* MgTi2O4 spinel (space group #227), uniaxially strained by +1.2% along [111]: GFN1-xTB (tight binding) V/N 9.3 Å³ per atom
* orthorhombic LaCoAl4 (space group #63): SevenNet-l3i5 (machine-learned potential) V/N 18.5 Å³ per atom [lab value: LaCoAl4 (Pmma): volume 18.40 Å³/atom (diffraction)]
* orthorhombic RuRhCo6 (space group #25), (001) in-plane biaxial strain of +2%: PBEsol V/N 11.5 Å³ per atom
* GeSc2S4 (space group I-4m2): PET-OMAD-S (machine-learned potential) V/N 19.9 Å³ per atom
* Li4Pb2S5O (space group Cm): SevenNet-0 (machine-learned potential) V/N 21.1 Å³ per atom
* trigonal Ba3Mg2Cu2Bi4 (space group #164), (0001) in-plane biaxial strain of -2%: PBEsol V/N 30.5 Å³ per atom
* triclinic C14H4S12 (space group #2), P = 4 GPa: CHGNet 0.3.0+D3(BJ) (machine-learned potential) V/N 12.2 Å³ per atom [lab value: C14H4S12 (P-1) at ambient pressure: volume 15.67 Å³/atom (292 K, diffraction)]
* K3Ag2AuAs2 (space group C2/m), -2.4% biaxial strain in the (001) plane: PET-OMat-S (machine-learned potential) V/N 28.1 Å³ per atom
* monoclinic Cu2HgIn2Se5 (space group #8): r2SCAN V/N 25.5 Å³ per atom
* monoclinic Mn2GeBr6 (space group #12): r²SCAN+rVV10 V/N 27.5 Å³ per atom
* tetragonal NbAu (space group #123): AM05 V/N 16.8 Å³ per atom
* monoclinic Fe2CoMn3 (space group #10), (010) in-plane biaxial strain of -1.5%: PBEsol V/N 10.0 Å³ per atom